S [Pm-3m], (11-20) facet, 16.0 Å film / DFT (PBEsol) / density of states within about 0.2 eV of the Fermi level: 0.473 states/eV per atom
titanium molybdenum nitride (TiMoN) [I-4m2], under +0.8% of biaxial strain in the (001) plane / DFT (r2SCAN) / density of states within about 0.4 eV of the Fermi level: 0.544 states/eV per atom
vanadium selenide (VSe2), As_Se defect in a sheet, 4.17% As / DFT (PBE) / height between the outermost atoms: 3.219 Å / mean distance from the doped site to its 3 nearest neighbours: 2.521 Å / change in area per atom: -0.515 %
HAlO2 [Cmc21], 2D sheet, 3 layers / r2SCAN+rVV10 / ionization potential: 6.1 eV
wurtzite CdS [P63mc] / DFT (LDA) / volume: 24 Å³ per atom [expt.: volume = 25.12 Å³/atom (diffraction)]
Tl3AsS3 [R3m] / PET-OMat-S (machine-learned potential) / formation energy: -0.3 eV per atom
thortveitite-type In2Si2O7, (110) facet, 10.5 Å film / DFT (PBE) / mean distance to the nearest neighbour: 1.736 Å / distance between the film's outermost nuclei: 9.617 Å / shortest distance between two atoms: 1.629 Å
galena (PbS) / DFT (LDA) / longitudinal speed of sound in a polycrystal: 3.728 km/s / transverse speed of sound in a polycrystal: 2.071 km/s / elastic Debye temperature: 234.5 K [expt.: longitudinal speed of sound = 3460 m/s (NaCl type), transverse speed of sound = 1840 m/s (cubic, 298 K), Debye temperature = 229 K (rock salt, 300 K)]
InNbP2Br2 [Pm], sheet, 1 layer / PBE+D3(BJ) / ionization potential: 5.8 eV
tetragonal rutile SnO2, (001) facet, 8.0 Å film / DFT (PBE) / ionization potential: 6.4 eV [expt.: SnO2 (P42/mnm): ionisation energy = 7.9 eV (valence band maximum relative to vacuum)]
TiNb2Mo4 intermetallic [Cm], Nb_Ti^× defect, 28-atom cell, from the pure elements / PET-MAD-S 1.6 (machine-learned potential) / formation energy: 0.0 eV
ordered Mg0.75Zn0.25F2 [Immm], Va_F^× defect (site 1 of 3), 36-atom cell, from the pure elements / SevenNet-l3i5+D3(BJ) (machine-learned potential) / formation energy: 6.7 eV
SnGeO4 [Pmmm] / DFT (PBEsol) / volume: 11 Å³ per atom
Mn2FeSn intermetallic [Ama2], (100) facet, 6.3 Å film / DFT (PBEsol) (remark: doubtful) / density of states within about 0.2 eV of the Fermi level: 1.017 states/eV per atom / spin polarisation near the Fermi level: -26.09 %
AgAl3 intermetallic [C2/m], (010) facet, 5.9 Å film / EAM (force field) / surface energy: 1.1 J/m²
GeSiN2O [P21], (100) facet, 19.3 Å film / DFT (PBE) / mean distance to the nearest neighbour: 1.699 Å / distance between the film's outermost nuclei: 17.83 Å / shortest distance between two atoms: 1.611 Å